Simulation summary

hybrid DFT (HSE06) predicts that LaTaTcO6 (C2/m) has a theoretical least direct gap of 2.94 eV.

r2SCAN+rVV10 gives MgSiO2(TeO3) (R-3) a theoretical least direct gap of 3.06 eV.

DFT (r2SCAN) gives Ca3TeSe2 (Fddd) a theoretical least direct gap of 2.20 eV.

r2SCAN+rVV10 gives Sr3O2(SO4) (Ccce) a theoretical least direct gap of 4.26 eV.

hybrid DFT (HSE06) gives CuTiTaO5 (P21/c) a theoretical least direct gap of 2.63 eV.

hybrid DFT (HSE06) predicts that SrSnTc2O6 (R3) has a theoretical least direct gap of 2.48 eV, a density of 6.65 g/cm³ and an energy above competing phases of 116 meV/atom.

hybrid DFT (HSE06) gives B3NO6 (P1) a theoretical least direct gap of 3.03 eV.

hybrid DFT (HSE06) predicts that NbO2 (niobium dioxide) (I4_1/a) has a theoretical least direct gap of 1.57 eV.

r2SCAN+rVV10 gives FrNdHgPoTe2 (Cmcm) (remark: 4f levels left out) a theoretical least direct gap of 0.99 eV.

hybrid DFT (HSE06) gives MnCrBO4 (Pnma) a theoretical least direct gap of 3.11 eV, a density of 4.66 g/cm³ and an energy above competing phases of 97 meV/atom.

As measured, MgMoO4 (C2/m) has an optical gap of 4.97 eV (the energy at which the edge's Urbach tails converge, from 100 to 500 K, by optical absorption, on a single crystal). r2SCAN+U gives MgMoO4 (magnesium molybdate) (P-42_1m) (non-spin-polarized) a theoretical least direct gap of 2.16 eV.

hybrid DFT (HSE06) gives Zn4Te3Se (I-42m) a theoretical least direct gap of 2.16 eV and a theoretical band gap with spin-orbit coupling of 1.89 eV.